Computed values

Compound & Symmetry & Case & Functional & Remark & Result & measured \\
\hline
H$_{2}$TeAsF$_{5}$ & No. 4 & - & DFT-LDA & doubtful: the cells may differ in a second way, such as a distortion that only some of them made, so their differences needn't come from the stated change & ΔE$_{f}$ -1.5 eV/atom & - \\
MnCoP & No. 189 & on the lattice of MnRhP & r²SCAN & - & net magnetization 1.5 μB per atom & unstrained MnCoP (Pnma): net moment = 1.01 μB/atom (from the magnetisation) \\
Rb2GeH5F & I4mm & - & DFT-LDA & - & ΔE$_{f}$ -0.7 eV/atom & - \\
MoP & No. 194 & - & PET-OMat-S (machine-learned potential) & without LO-TO splitting & top zone-centre optical mode 440 cm⁻¹ & MoP (P-6m2): highest zone-centre phonon = 409 cm⁻¹ (single crystal, Raman at room temperature) \\
NbPt$_{2}$Al & No. 225 & on the lattice of NbRu2Al & MS1 & - & average DOS within approximately ±0.2 eV of the Fermi level 0.707 states/eV per atom; ⟨v$_{F}$⟩ 4.991 10⁵ m/s & - \\
AgZnAsO4 & I-4 & - & SevenNet-0 (machine-learned potential) & - & K$_{0}$ 46 GPa & - \\
LiCoC$_{4}$O$_{4}$ & No. 215 & at 6 GPa & GLLB-SC & - & theoretical lowest direct band-gap energy E$_{dir}$ 6.495 eV & - \\
A15 Mo$_{3}$Pt & - & - & LAK & - & volume 16 Å3/atom & volume = 15.50 Å³/atom (diffraction) \\
Hf4NiP & P4/mcc & - & r²SCAN & - & a-axis lattice constant 6.372 angstrom; unit-cell edge length c 5.260 angstrom; calculated density 12.50 g/cc; average nearest-neighbour interatomic distance 2.684 angstrom & - \\
Sr$_{2}$Ca$_{4}$SeTe$_{5}$ & No. 12 & -1% uniaxial strain along [010] & HSE & - & theoretical band gap 2.4 eV & - \\
BaSc2SnO6 & P4/mmm & - & MACE-MPA-0 (machine-learned potential) & - & volume 14 Å3/atom & - \\
CoNi$_{3}$ & No. 139 & - & HISS & - & theoretical band gap 0.0 eV & - \\
ErZrCo2 & Fm-3m & -1.5% biaxial strain in the (110) plane & HSE & - & net magnetization 1.1 μB per atom & - \\
HfZr$_{2}$NbO$_{8}$ & No. 139 & - & GGA-PBEsol & - & ΔE$_{f}$ -3.3 eV/atom & - \\
PbBeSTe & No. 160 & at 0.5 GPa & r²SCAN & - & volume 24 Å3/atom & - \\
Fe5PtPd3Ni & P4mm & -0.5% biaxial strain in the (100) plane & EAM (force field) & - & volume 13 Å3/atom & - \\